According to DFT-r2SCAN, the (121) surface of ZrPd2Zn [Pmmn] has a vacuum work function of 4.15 eV. According to DFT-r2SCAN, the (110) surface of CeCu2In [Fm-3m] has a vacuum work function of 3.06 eV. At the DFT-r2SCAN level, the (110) surface plane of Zn3Zr [Pm-3m] shows a vacuum work function of 4.03 eV. According to DFT-r2SCAN, the (11-20) surface plane of Cr3Ti2Si [P63/mmc] (spin polarization neglected) has a vacuum work function of 3.85 eV. At the DFT-r2SCAN level, the (111) surface plane of Ir3Y5 [P4/ncc] shows a vacuum work function of 2.94 eV. According to DFT-r2SCAN, the (11-20) surface plane of Ga3Ag2La [P6/mmm] has a vacuum work function of 4.16 eV. According to DFT-PBEsol, the (10-17) surface of BaCu2Ga [R-3m] has a vacuum work function of 2.82 eV. At the r2SCAN+rVV10 level, the (012) surface plane of GaSc4S2 [Cmcm] shows a vacuum work function of 3.88 eV. At the DFT-PBEsol level, the (110) surface plane of Zn3LaSi [I4mm] shows a vacuum work function of 3.71 eV. According to DFT-r2SCAN, the (120) surface plane of orthorhombic IrSrO3 has a vacuum work function of 4.63 eV. Measurements on IrSrO3 (orthorhombic perovskite, Pnma) find a work function of 5.3 eV (film, XPS secondary electron cut-off). At the DFT-PBEsol level, the (011) surface plane of Pt4La2B [P21/m] shows a vacuum work function of 3.82 eV. According to DFT-PBEsol, the (312) surface plane of TlTh2 [I4/mcm] has a vacuum work function of 3.52 eV. At the DFT-r2SCAN level, the (111) surface plane of NiZr2As [P21/m] (spin polarization neglected) shows a vacuum work function of 3.80 eV. According to r2SCAN+rVV10, the (0001) surface of SrIr [R-3m] has a vacuum work function of 2.78 eV. At the DFT-r2SCAN level, the (30-1) surface plane of Au7Cu5 [C2/m] shows a vacuum work function of 4.98 eV. At the DFT-PBEsol level, the (213) surface plane of Pt3TiSc2 [P4/mmm] shows a vacuum work function of 3.67 eV. According to DFT-r2SCAN, the (10-10) surface plane of TiZr2N [P63/mmc] has a vacuum work function of 3.74 eV. At the DFT-r2SCAN level, the (310) surface plane of PdRuZr4 [I422] shows a vacuum work function of 3.66 eV. At the DFT-r2SCAN level, the (123) surface of Fe5Ni6Ga [Immm] shows a vacuum work function of 4.88 eV. At the DFT-r2SCAN level, the (101) surface plane of Sc3TeS [P21/m] shows a vacuum work function of 3.29 eV. According to DFT-PBEsol, the (0001) surface plane of Bi3Sr5 [P63/mcm] has a vacuum work function of 2.20 eV. According to DFT-PBEsol, the (11-20) surface plane of VLaGe3 [P63/mmc] has a vacuum work function of 4.32 eV. According to DFT-r2SCAN, the (02-1) surface plane of Ni7CoSi8 [P-1] (spin polarization neglected) has a vacuum work function of 4.97 eV. At the DFT-r2SCAN level, the (001) surface plane of Sn2Al2La3 [Immm] shows a vacuum work function of 2.18 eV.